DFT results

## Eu₃Ni₆Al₂ (Im3̄m, no. 229)
PBE+U results
highest spin magnetic moment among all atomic sites: 6.740 μ_B

## lanthanum gadolinium oxide (P3m1, no. 156)
PBE results
highest spin magnetic moment among all atomic sites: 6.774 μ_B

## Mn4SeTe3 (Pmm2)
LDA results
highest spin magnetic moment among all atomic sites: 3.384 μ_B

## CeLaTe6, sheet
HSE06 results
remark: doubtful
highest spin magnetic moment among all atomic sites: 0.989 μ_B

## Ba3LaCr2O8 (Amm2)
r²SCAN results
highest spin magnetic moment among all atomic sites: 2.800 μ_B

## NaCdCoF6 (P321)
r²SCAN results
highest spin magnetic moment among all atomic sites: 3.230 μ_B

## CoBrCl, nanosheet
PBE results
highest spin magnetic moment among all atomic sites: 2.517 μ_B

## MgMn₉Zn₂O₁₆ (C2, no. 5)
r²SCAN results
highest spin magnetic moment among all atomic sites: 4.420 μ_B

## Co₃AlB (Pm3̄m, no. 221)
MS2 results
highest spin magnetic moment among all atomic sites: 0.997 μ_B

## half-Heusler DyNiSb
HSE03 results
highest spin magnetic moment among all atomic sites: 5.030 μ_B

## K2NiF4-type SRO214, (100)-plane biaxial strain: +1%
PBE results
remark: doubtful
highest spin magnetic moment among all atomic sites: 0.104 μ_B

## BeTaMoNi₃ (P3̄m1, no. 164)
PBE results
highest spin magnetic moment among all atomic sites: 0.000 μ_B

## V₂SSe₃, nanosheet, using the W₂SSe₃ cell parameters
PW91 results
highest spin magnetic moment among all atomic sites: 0.751 μ_B

## LiFeHfO₄ (I4̄m2, no. 119)
PBE results
highest spin magnetic moment among all atomic sites: 3.763 μ_B

## Mn₂Ta₂O₇ (Fd3̄m, no. 227), ferromagnetic configuration
PBE results
highest spin magnetic moment among all atomic sites: 4.449 μ_B

## Ba₄CoMoO₈ (Cmmm, no. 65)
PBE+U results
highest spin magnetic moment among all atomic sites: 2.710 μ_B

## VSeTe, sheet
LDA results
highest spin magnetic moment among all atomic sites: 0.925 μ_B

## La₄Cr₂Os₄O₁₉ (I222, no. 23)
PBE+U results
highest spin magnetic moment among all atomic sites: 2.830 μ_B

## LiNbO3-type manganese metatitanate, (0001)-plane biaxial strain: -2.25%
r²SCAN results
highest spin magnetic moment among all atomic sites: 4.288 μ_B
expt.: unstrained MnTiO3 (R3c): ordered moment 3.9 μB (for Mn, 2 K, neutron diffraction)

## MnTe (Cmc21)
BLYP+U results
highest spin magnetic moment among all atomic sites: 4.470 μ_B
expt.: MnTe (NiAs type, P63/mmc): ordered moment 5 μB (for Mn)

## La₃Co₄Si₄ (Immm, no. 71)
PBE results
highest spin magnetic moment among all atomic sites: 0.310 μ_B

## manganese(II) selenate (Cmcm, no. 63), ferromagnetic configuration
PBEsol results
highest spin magnetic moment among all atomic sites: 4.426 μ_B
expt.: MnSeO4 (α, NiSO4 type, Cmcm): ordered moment 4.76 μB (for Mn, 5 K, neutron diffraction)

## LaNi₆Si₄ (P6̄m2, no. 187)
PBE results
highest spin magnetic moment among all atomic sites: 0.000 μ_B

## Ba₂AsVO₆ (Amm2, no. 38)
r²SCAN results
remark: doubtful: the k-mesh, or the interpolation on it, may be too coarse
highest spin magnetic moment among all atomic sites: 0.487 μ_B

## La₂CoTiO₆ (P4/mmm, no. 123)
AM05 results
remark: doubtful
highest spin magnetic moment among all atomic sites: 0.510 μ_B
expt.: La2CoTiO6 (P21/c): ordered moment 2.88 μB (for Co, 1.5 K, neutron powder diffraction)

## Eu₂Sr₃Sn₂As₆ (Pbam, no. 55)
PBE+U results
highest spin magnetic moment among all atomic sites: 6.730 μ_B

## FeCoF₄ (Cmmm, no. 65)
r²SCAN results
highest spin magnetic moment among all atomic sites: 3.715 μ_B

## NiBi₂HfO₆ (R3, no. 146)
PBEsol0 results
highest spin magnetic moment among all atomic sites: 1.720 μ_B

## Ba3Fe2Mn3O12 (P-62m)
r²SCAN results
highest spin magnetic moment among all atomic sites: 3.590 μ_B

## Ba₂EuWO₆ (C2/m, no. 12)
PBE+U results
highest spin magnetic moment among all atomic sites: 6.690 μ_B

## Y₂Mn₂O₇ (Fd3̄m, no. 227)
PBE+U results
highest spin magnetic moment among all atomic sites: 3.100 μ_B

## VWSe₄, nanosheet
WC results
remark: doubtful
highest spin magnetic moment among all atomic sites: 0.000 μ_B